Fe3O4 (iron oxide) (P41)
functional: r²SCAN+U
formation energy per atom: -1.66 eV per atom
measured: Fe3O4 (cubic, Fd-3m): formation enthalpy -1117 kJ/mol (293 K)

Pd5Si2F2 (P1)
functional: r²SCAN
volume: 16.0 Å³/atom

ZrCrSi (zirconium chromium silicide) (P-62m)
functional: r²SCAN
volume: 16.1 Å³/atom

MgW9O24 (magnesium tungsten oxide) (R3)
functional: r²SCAN+U
remark: the magnetic order is undecided
largest atom-resolved magnetic moment: 1.36 μ_B
spontaneous magnetization: 0.04 T
lowest energy among non-FM spin configurations, referenced to FM: -16 meV per magnetic atom

Ba3ZrO5 (Pnma)
functional: r²SCAN
formation energy per atom: -3.12 eV per atom

intermetallic Fe5Ga2Al (I4/mmm)
functional: PBEsol+DMFT at 600 K with a fixed double counting, paramagnetic
Eg (DMFT, paramagnetic): 0.0 eV
largest unscreened (instantaneous) local moment along one axis within DMFT: 2.58 μ_B
maximum persistent local magnetic moment along one axis in the paramagnetic state (DMFT): 2.27 μ_B

Ta4CrSi3 (tantalum chromium silicide) (I4/mcm), double counting: fixed, bands: r2scan, kelvin: 600
functional: r²SCAN+DMFT at 600 K with a fixed double counting, paramagnetic
Eg (DMFT, paramagnetic): 0.0 eV
mass enhancement m*/m from DFT+DMFT: 1.41
Sommerfeld parameter γ per f.u. in dynamical mean-field theory (DMFT): 16.3 mJ/(mol K²)
long-lived local magnetic moment (DMFT): 0.72 μ_B
instantaneous local moment (DFT+DMFT): 2.08 μ_B

AgSbTe (Pnma)
functional: r²SCAN+rVV10
calculated bandgap energy: 0.00 eV

Cu2Ga2TaSe5 (copper gallium tantalum selenide) (C2/m)
functional: r²SCAN+rVV10
formation energy per atom: -0.56 eV per atom

Ba2GeTe2Se2 (Pnma)
functional: r²SCAN+rVV10
calculated density: 5.28 g cm⁻³
energy relative to competing phases: 41 meV per atom
cohesive energy per atom: 4.10 eV per atom

Ta2Mo2C3 (P4/nmm), (111) surface
functional: r²SCAN
WF: 3.74 eV

Nd2Pd3Sb4 (P4mm)
functional: r²SCAN+rVV10
volume: 23.2 Å³/atom

intermetallic NbSn2 (I4/mcm)
functional: r²SCAN+rVV10
volume: 22.2 Å³/atom
measured: NbSn2 (Fddd): volume 22.19 Å³/atom (diffraction)

ScFeC (scandium iron carbide) (P42/mmc)
functional: r²SCAN
calculated bandgap energy: 0.00 eV

CeMnFeB6 (C2/m)
functional: r²SCAN
incompressibility: 205 GPa

ScHfSi (scandium hafnium silicide) (Amm2)
functional: r²SCAN
calculated density: 6.94 g cm⁻³
energy relative to competing phases: 186 meV per atom
cohesive energy per atom: 5.59 eV per atom
total DOS at the Fermi energy: 0.86 per eV per atom

Y4C2SBrCl (P63mc)
functional: r²SCAN
calculated density: 4.34 g cm⁻³
energy relative to competing phases: 16 meV per atom
cohesive energy per atom: 5.75 eV per atom

YCu (Pm-3m)
functional: r²SCAN
calculated density: 6.10 g cm⁻³
cohesive energy per atom: 4.23 eV per atom
total DOS at the Fermi energy: 0.534 per eV per atom

RbCeHgO3 (rubidium cerium mercury oxide) (Amm2)
functional: r²SCAN
remark: the magnetic order is undecided
largest atom-resolved magnetic moment: 0.10 μ_B
spontaneous magnetization: 0.00 T
magnitude of the spin polarization at the Fermi level: 1 %

CrGe4 (chromium germanide) (P-3m1)
functional: r²SCAN
volume: 20.8 Å³/atom

Be2VP2O8 (P21/c)
functional: r²SCAN+U
volume: 10.4 Å³/atom

Y2O2Se (102) (I4/mmm)
functional: r²SCAN+rVV10
specific surface energy: 1.11 J m⁻²

rock-salt BaS (Fm-3m)
functional: r²SCAN
incompressibility: 45 GPa
measured: bulk modulus 55.1 GPa (high-pressure X-ray diffraction)

La3Nb2Ge2 (lanthanum niobium germanide) (Cmcm)
functional: r²SCAN
formation energy per atom: -0.48 eV per atom

As2TeS2 (P-1)
functional: r²SCAN+rVV10
magnetic moment: 0.00 μB/atom

InNbTe3 (P-1)
functional: r²SCAN+rVV10
calculated density: 6.11 g cm⁻³
energy relative to competing phases: 129 meV per atom
cohesive energy per atom: 3.76 eV per atom
total DOS at the Fermi energy: 0.37 per eV per atom

AlScSiO5 (P21/c)
functional: r²SCAN
formation energy per atom: -3.24 eV per atom

Zn2NiMnHfGe4 (P3m1)
functional: r²SCAN
calculated density: 7.29 g cm⁻³
energy relative to competing phases: 51 meV per atom
cohesive energy per atom: 3.90 eV per atom
total DOS at the Fermi energy: 0.17 per eV per atom

NiZrF7 (Cc)
functional: r²SCAN+U+rVV10
formation energy per atom: -2.91 eV per atom

In3C (indium carbide) (P-3)
functional: r²SCAN
formation energy per atom: 0.05 eV per atom

Cu3FeRh4O9 (copper iron rhodium oxide) (P-6m2)
functional: r²SCAN+U
incompressibility: 195 GPa

intermetallic MgMn2Pd3 (P2/m)
functional: r²SCAN
formation energy per atom: -0.58 eV per atom